DFT results

triclinic As3 Br3 Sb4 [P1̄], neutral bromine antisite on the arsenic site (3-fold site), supercell of 40 atoms; PBE+D3(BJ); density of states within about 0.4 eV of the Fermi level 0.251 states/eV per atom
NbSi3C4 [R3m, no. 160]; PBEsol (remark: doubtful: the average over energy may be far from the value at the Fermi level itself, and can even change the other way); density of states within about 0.4 eV of the Fermi level 0.290 states/eV per atom
ordered Ta0.5Nb0.5TeSe, two-dimensional structure; PBE; density of states within about 0.4 eV of the Fermi level 0.691 states/eV per atom
Mo4W3 [R3m, no. 160]; TPSS (remark: doubtful); density of states within about 0.4 eV of the Fermi level 0.558 states/eV per atom
TaNbSi2C4 [P-42m]; r2SCAN+rVV10; density of states within about 0.4 eV of the Fermi level 0.534 states/eV per atom
Rh [Fm-3m, no. 225]; LDA (VWN); density of states within about 0.4 eV of the Fermi level 1.344 states/eV per atom
2H-CoBaO3; WC; density of states within about 0.4 eV of the Fermi level 0.438 states/eV per atom; spin polarisation near the Fermi level -73.54 %; largest spin moment on one atom 0.781 μB; vs expt.: ordered moment 0.53 μB (hexagonal, chains of face-sharing CoO6 octahedra, for Co, neutron powder diffraction)
CaHfCd6 [P4/mmm]; PBEsol; density of states within about 0.4 eV of the Fermi level 0.599 states/eV per atom
Al2NbTi3C2 [P3m1, no. 156]; PBE; density of states within about 0.4 eV of the Fermi level 0.380 states/eV per atom
NiAs-type TiS, lead substitutional on titanium (Pb_Ti), substituted fraction x = 1/18; r2SCAN+SOC; density of states within about 0.4 eV of the Fermi level 0.672 states/eV per atom
SnCu2Ag [Cmcm, no. 63], neutral silver-on-copper antisite (Ag_Cu), periodic cell with 32 atoms; r2SCAN; density of states within about 0.4 eV of the Fermi level 0.264 states/eV per atom
NbMoN2 [P3m1]; r2SCAN; density of states within about 0.4 eV of the Fermi level 0.319 states/eV per atom
WTiN2 [Imm2, no. 44]; PBEsol; density of states within about 0.4 eV of the Fermi level 0.093 states/eV per atom
Cd2SSe [P4/mmm]; r2SCAN (remark: doubtful); density of states within about 0.4 eV of the Fermi level 0.051 states/eV per atom
ordered W0.8Mo0.2N [P-6m2, no. 187], neutral missing molybdenum atom (v_Mo), periodic cell with 40 atoms; TPSS; density of states within about 0.4 eV of the Fermi level 0.458 states/eV per atom
B20 NiSi [P213, no. 198], platinum substitutional on nickel (Pt_Ni), substituted fraction x = 1/16; optB88-vdW; density of states within about 0.4 eV of the Fermi level 0.366 states/eV per atom